| Formula | Symmetry | Case | Theory | Result | measured |
|---|---|---|---|---|---|
| ε-In$_{2}$S$_{3}$ | - | biaxially strained by +1.6% in the (0001) plane | MACE-MPA-0 (machine-learned potential) | atomic volume 23.0 Å³/atom | unstrained In2S3 (R-3c): volume 21.83 Å³/atom (diffraction) |
| Ca4SiIBr3 | P-43m | - | LDA | ΔE$_{f}$ -1.36 eV atom⁻¹ | - |
| orthorhombic Nb$_{2}$AlNi | Pmm2 | external pressure of 8 GPa | PBEsol | atomic volume 14.5 Å³/atom | - |
| orthorhombic RuCo$_{4}$Si$_{10}$ | Immm | biaxially strained by -1.5% in the (001) plane | LDA | density of states within about 0.4 eV of the Fermi energy 0.419 states/eV per atom | - |